Calculated properties

* Hf5CrN6 (space group C2/m): HSE06 (remark: not the ground state) net magnetic moment μ 0.2 μB per atom
* Bi3RuSc2O9 (space group P-3m1): HSE06 net magnetic moment μ 0.1 μB per atom
* CrS (space group P63/mmc): HSE12s (remark: not the ground state) net magnetic moment μ 1.8 μB per atom
* L12 PtNi3, +2% equibiaxial strain in (111), other strain components zero: LDA net magnetic moment μ 0.6 μB per atom; vs experiment: unstrained PtNi3 (Cu3Au type (L1_2), ordered, Pm-3m): saturation moment per atom = 0.38 μB (annealed, ordered; extrapolated to 0 K)
* Ru2Ir3Co (space group Amm2), -1% strain applied along the [100] axis: PBEsol net magnetic moment μ 0.1 μB per atom
* TiAg (space group Pm-3m): PBEsol net magnetic moment μ 0.5 μB per atom
* Tm2PdPtAs2 (space group P-4m2): r²SCAN net magnetic moment μ 0.6 μB per atom
* GdYO4 (space group Cm), at the lattice parameters of LuYO4: DD-RSH-CAM net magnetic moment μ 1.2 μB per atom
* TiMnTe8 (space group P422): HSE06 net magnetic moment μ 0.4 μB per atom
* Fe9Al2Ga (space group P-3m1): r²SCAN net magnetic moment μ 1.8 μB per atom
* MnRhCoGe (space group F-43m): r²SCAN+SOC net magnetic moment μ 1.3 μB per atom; vs experiment: saturation moment per atom = 1.225 μB (LiMgPdSn-type (Y-type) cubic Heusler, 5 K, vibrating sample magnetometry up to 50 kOe)
* Hf2Ir2Co2InSn (space group P-4m2): PBEsol net magnetic moment μ 0.4 μB per atom
* Fe5PtPdNi3 (space group P4mm): PBEsol net magnetic moment μ 1.6 μB per atom
* AgCo7 (space group P-6m2): BEEF-vdW net magnetic moment μ 1.4 μB per atom
* NiZrGeAs (space group P4/nmm): PBEsol net magnetic moment μ 0.0 μB per atom
* Sc5Co4Si (space group P4/mmm): WC net magnetic moment μ 0.1 μB per atom
* KMnVF6 (space group P312): HLE16 net magnetic moment μ 0.8 μB per atom
* CuCoP2O7 (space group C2), at a pressure of 4 GPa: r²SCAN (remark: doubtful) net magnetic moment μ 0.4 μB per atom
* Na2ScCrSe4 (space group P2/m), spin spiral, turn angle 120°: PBEsol net magnetic moment μ 0.0 μB per atom
* MnRe2O8 (space group P-3m1): r²SCAN+rVV10 (remark: not the ground state) net magnetic moment μ 0.5 μB per atom
* TiW3Co8 (space group P3m1), at the lattice parameters of TiNb3Co8: PBEsol net magnetic moment μ 0.1 μB per atom
* TaRuCoGa (space group F-43m), (111) biaxial strain, ε = -2%: PBEsol+SOC net magnetic moment μ 0.2 μB per atom
* C8H28F10N4O2Ti2 (space group P21/c): MS0 (remark: not the ground state) net magnetic moment μ 0.0 μB per atom
* FeMn3Pd3 (space group Cm): r²SCAN (remark: not the ground state) net magnetic moment μ 2.3 μB per atom